Simulation summary

[DFT-PBEsol] hexagonal TiCd2 [P6/mmm]: density of states within about 0.2 eV of the Fermi level = 0.976 states/eV per atom, mean Fermi velocity = 2.873 10⁵ m/s, spin polarisation near the Fermi level = -0.09 %, shear modulus (Hill average) = 47.87 GPa, Young's modulus (Hill average) = 123.1 GPa, elastic constant C11 = 176.8 GPa
[LDA (VWN)] ruthenium (Ru): density of states within about 0.2 eV of the Fermi level = 0.784 states/eV per atom, mean Fermi velocity = 6.866 10⁵ m/s
[DFT-PBEsol] Fe2CoMn2Ni [P4mm] (remark: doubtful): density of states within about 0.2 eV of the Fermi level = 1.241 states/eV per atom, spin polarisation near the Fermi level = -26.10 %, shear modulus (Hill average) = 137.6 GPa, Young's modulus (Hill average) = 342.5 GPa, elastic constant C11 = 482.2 GPa, elastic constant C12 = 40.56 GPa
[rMS-RPBEl] LaInN [P4/nmm] (remark: doubtful): density of states within about 0.2 eV of the Fermi level = 0.715 states/eV per atom
[DFT (r2SCAN)] titanium nitride (TiN): density of states within about 0.2 eV of the Fermi level = 0.408 states/eV per atom, mean Fermi velocity = 7.259 10⁵ m/s, Drude plasma energy (mean over directions) = 7.861 eV, resistivity times mean free path, ρλ (mean over directions) = 6.006 10⁻¹⁶ Ω m²; vs measured: plasma energy = 7 eV
[DFT-PBEsol] rhombohedral ordered Ga0.5In0.5Bi [R3m]: density of states within about 0.2 eV of the Fermi level = 0.131 states/eV per atom
[MS1] Ba3Ca [Cmmm]: density of states within about 0.2 eV of the Fermi level = 1.284 states/eV per atom
[DFT-PBEsol] niobium (Nb), [001] axis strained uniaxially by +0.75%: density of states within about 0.2 eV of the Fermi level = 1.514 states/eV per atom, mean Fermi velocity = 5.653 10⁵ m/s, Drude plasma energy (mean over directions) = 9.402 eV, Drude plasma energy (in the basal plane) = 9.428 eV, Drude plasma energy (along c) = 9.350 eV, resistivity times mean free path, ρλ (mean over directions) = 3.837 10⁻¹⁶ Ω m²; vs measured: unstrained Nb (Im-3m): plasma energy = 7.21 eV (from infrared Drude fit, optical), plasma energy = 7.91 eV (from infrared Drude fit, optical), product of resistivity and mean free path = 3.72 10⁻¹⁶ Ω m² (the material constant of Mayadas et al.)